Relaxed structures from a DFT study of Co on Al's site in AlP (F-43m)

They can include metastable forms and reference structures, such as a clean host or a free molecule. Learned potentials proposed many of the starting structures, and made any amorphous part.

A periodic cell (Al26CoP27, charge -2, net moment 2 μB), relaxed in DD-RSH-CAM with forces of up to 0.10 eV/Å left:
54
Lattice="-8.2175 0 8.2175 0 8.2175 8.2175 -8.2175 8.2175 0" pbc="T T T"
P -4.109 4.11 4.109
P -6.846 6.853 4.097
P -9.585 9.592 4.105
Al -5.486 5.483 5.481
Al -8.212 8.212 5.474
Al -10.946 10.95 5.486
P -6.843 4.108 6.842
P -4.098 6.85 6.846
P -6.844 9.596 6.842
P -9.585 6.853 6.854
P -12.332 9.592 6.85
P -9.586 12.339 6.851
Co -8.222 0.007 8.214
Al -8.214 5.464 8.219
Al -10.957 8.214 8.224
Al -5.477 8.213 8.213
Al -13.71 10.949 8.247
Al -8.215 10.959 8.219
Al -10.942 13.7 8.246
P -9.59 4.109 9.594
P -12.337 6.85 9.588
P -6.849 6.855 9.585
P -15.051 9.613 9.601
P -9.589 9.596 9.594
P -4.103 9.591 9.585
P -12.327 12.328 9.585
P -6.849 12.34 9.586
P -9.606 15.052 9.608
Al -13.716 8.242 10.941
Al -16.404 10.948 10.947
Al -8.243 13.703 10.946
Al -10.95 5.482 10.955
Al -8.219 8.213 10.964
Al -10.957 10.957 10.968
Al -5.488 10.951 10.95
Al -13.699 13.685 10.955
Al -10.946 16.409 10.952
P -9.587 6.85 12.338
P -12.327 9.58 12.327
P -6.848 9.594 12.331
P -15.069 12.333 12.32
P -9.581 12.332 12.332
P -12.325 15.065 12.327
Al -10.937 8.241 13.71
Al -8.244 10.948 13.708
Al -13.694 10.958 13.687
Al -16.406 13.7 13.707
Al -10.952 13.685 13.7
Al -13.705 16.408 13.702
P -9.604 9.613 15.05
P -15.047 15.053 15.044
P -12.325 12.328 15.07
Al -10.941 10.95 16.409
Al -13.712 13.702 16.408

A periodic cell (Al26CoP27, charge -4), relaxed in DD-RSH-CAM:
54
Lattice="-8.2175 0 8.2175 0 8.2175 8.2175 -8.2175 8.2175 0" pbc="T T T"
P -4.121 4.102 4.101
P -6.852 6.843 4.072
P -9.603 9.587 4.088
Al -8.221 8.196 5.442
Al -5.514 5.467 5.469
Al -10.949 10.944 5.475
Al -5.5 10.941 5.452
P -6.861 4.083 6.826
P -4.116 6.84 6.83
P -12.345 9.582 6.842
P -6.87 9.589 6.831
P -9.605 12.342 6.844
P -9.592 6.848 6.851
Co -8.233 0.076 8.195
Al -8.225 5.442 8.208
Al -10.964 8.197 8.221
Al -5.494 8.197 8.198
Al -8.226 10.963 8.209
Al -13.742 10.912 8.259
Al -10.94 13.712 8.255
P -9.571 15.095 9.526
P -9.589 4.084 9.595
P -12.338 6.837 9.592
P -6.864 6.848 9.568
P -15.071 9.55 9.567
P -9.584 9.586 9.587
P -4.109 9.581 9.575
P -12.334 12.316 9.574
P -6.851 12.343 9.575
Al -13.731 8.252 10.936
Al -16.38 10.904 10.931
Al -5.505 10.942 10.944
Al -8.278 13.725 10.908
Al -10.928 16.369 10.915
Al -10.939 5.463 10.956
Al -5.498 5.46 10.953
Al -8.229 8.199 10.98
Al -10.953 10.938 10.97
P -9.597 6.842 12.345
P -12.336 9.576 12.32
P -6.848 9.587 12.334
P -15.092 12.336 12.317
P -9.579 12.335 12.318
P -12.335 15.065 12.318
Al -10.938 8.25 13.7
Al -8.289 10.906 13.707
Al -16.393 13.722 13.73
Al -10.955 13.677 13.685
Al -13.741 16.369 13.724
P -9.606 9.559 15.064
P -12.337 12.316 15.063
P -15.096 15.092 15.11
Al -10.929 10.918 16.381
Al -13.73 13.71 16.382

A periodic cell (Al26CoP27, charge -4), relaxed in DD-RSH-CAM:
54
Lattice="-8.2175 0 8.2175 0 8.2175 8.2175 -8.2175 8.2175 0" pbc="T T T"
Al -2.746 5.471 2.728
P -4.12 4.106 4.101
P -6.858 6.839 4.092
P -9.599 9.584 4.095
Al -5.49 5.473 5.475
Al -8.224 8.204 5.462
Al -10.962 10.946 5.476
Al -5.485 10.946 5.468
P -6.855 4.096 6.834
P -9.593 6.846 6.839
P -4.111 6.844 6.837
P -12.341 9.582 6.84
P -6.862 9.583 6.84
P -9.595 12.334 6.839
Al -8.225 5.458 8.209
Al -10.97 8.202 8.214
Al -5.484 8.202 8.208
Co -0.01 8.219 8.208
Al -13.712 10.937 8.233
Al -8.225 10.954 8.211
Al -10.963 13.692 8.232
P -9.596 4.099 9.584
P -12.345 6.843 9.582
P -6.863 6.844 9.58
P -15.05 9.596 9.602
P -9.593 9.583 9.577
P -4.114 9.581 9.578
P -12.34 12.321 9.578
P -6.86 12.336 9.58
P -9.612 15.041 9.589
Al -13.709 8.229 10.947
Al -16.419 10.935 10.941
Al -5.49 10.946 10.942
Al -8.255 13.695 10.942
Al -10.955 16.402 10.938
Al -5.485 5.466 10.952
Al -8.227 8.206 10.958
Al -10.967 10.945 10.952
P -9.595 6.838 12.323
P -12.335 9.585 12.32
P -6.853 9.586 12.324
P -15.079 12.321 12.314
P -9.594 12.319 12.322
P -12.336 15.071 12.318
Al -10.959 8.227 13.691
Al -8.251 10.935 13.697
Al -16.417 13.694 13.696
Al -10.966 13.684 13.686
Al -13.715 16.402 13.7
P -9.623 9.598 15.035
P -15.059 15.04 15.048
P -12.33 12.319 15.056
Al -10.957 10.939 16.406
Al -13.706 13.691 16.404

A periodic cell (Al26CoP27, net moment 4 μB), relaxed in DD-RSH-CAM:
54
Lattice="-8.2175 0 8.2175 0 8.2175 8.2175 -8.2175 8.2175 0" pbc="T T T"
Al -2.74 0.032 2.729
Al -5.478 2.743 2.743
Al -8.215 5.472 2.744
P -4.109 4.116 4.109
P -6.848 6.854 4.099
P -9.584 9.595 4.104
Al -5.474 0.037 5.488
Al -8.231 2.734 5.496
Al -2.739 2.743 5.476
Al -10.946 5.481 5.484
Al -5.486 5.481 5.477
Al -0.007 5.47 5.474
Al -8.215 8.216 5.47
P -9.584 6.859 6.849
P -4.113 6.853 6.841
P -6.85 9.591 6.844
P -6.85 4.112 6.851
P -12.32 9.601 6.859
P -9.59 12.327 6.851
Al -13.664 5.46 8.229
Al -8.217 5.481 8.218
Al -2.766 5.466 8.213
Al -10.954 8.217 8.224
Al -5.479 8.217 8.213
Al -13.707 10.959 8.237
Al -8.217 10.954 8.218
Co -8.214 16.421 8.214
P -9.585 4.112 9.584
P -12.321 6.853 9.595
P -6.851 6.859 9.587
P -15.05 9.594 9.592
P -9.585 9.592 9.593
P -4.115 9.599 9.578
P -12.336 12.326 9.594
P -6.846 12.327 9.586
P -9.635 15.012 9.61
Al -8.206 2.733 10.94
Al -10.948 5.481 10.959
Al -5.488 5.483 10.954
Al -13.698 8.237 10.951
Al -8.219 8.216 10.965
Al -10.959 10.957 10.964
P -9.588 6.855 12.336
P -12.326 9.587 12.327
P -6.852 9.596 12.331
P -15.067 12.324 12.321
P -9.585 12.326 12.333
P -12.325 15.068 12.327
Al -10.954 8.238 13.705
Al -13.692 10.955 13.693
P -15.006 15.002 15.037
P -9.601 9.595 15.06
P -12.315 12.324 15.061
Al -10.944 10.954 16.418

A periodic cell (Al26CoP27, charge +2), relaxed in r2SCAN:
54
Lattice="-8.2175 0 8.2175 0 8.2175 8.2175 -8.2175 8.2175 0" pbc="T T T"
Al -5.464 5.471 0.047
Al -2.73 2.735 0.058
Al -0.055 2.739 2.732
Al -5.479 2.757 2.74
Al -2.748 5.489 2.749
Al -5.483 8.195 2.734
Al -2.751 0.062 2.751
Al -8.177 5.473 2.755
P -4.11 4.117 4.107
P -6.85 6.861 4.112
P -9.583 9.589 4.128
Al -5.466 0.062 5.466
Al -8.167 2.736 5.489
Al -2.739 2.759 5.475
Al -10.944 5.478 5.491
Al -5.47 5.487 5.468
Al -0.043 5.473 5.463
Al -8.215 8.215 5.495
Al -2.731 8.195 5.487
Al -5.48 10.943 5.483
P -6.849 4.132 6.847
P -9.586 6.851 6.847
P -12.303 9.588 6.85
P -6.849 9.591 6.846
P -4.117 6.864 6.851
P -9.576 12.325 6.857
Al -5.483 2.738 8.158
Al -8.217 5.498 8.217
Al -2.753 5.474 8.169
Al -10.937 8.215 8.221
Al -5.498 8.218 8.217
Al -8.215 10.941 8.219
Co -8.212 16.375 8.221
P -15.188 9.485 9.462
P -9.517 15.155 9.514
P -9.587 4.134 9.587
P -12.32 6.862 9.584
P -6.849 6.851 9.587
P -9.586 9.591 9.587
P -4.129 9.588 9.585
P -12.332 12.314 9.595
P -6.858 12.327 9.581
Al -5.489 5.481 10.945
Al -8.218 8.218 10.94
Al -10.95 10.942 10.957
P -9.584 6.863 12.322
P -12.326 9.59 12.328
P -6.852 9.591 12.31
P -15.056 12.315 12.319
P -9.594 12.316 12.336
P -12.325 15.052 12.328
P -12.317 12.314 15.06
P -15.135 15.152 15.137
P -9.46 9.477 15.197
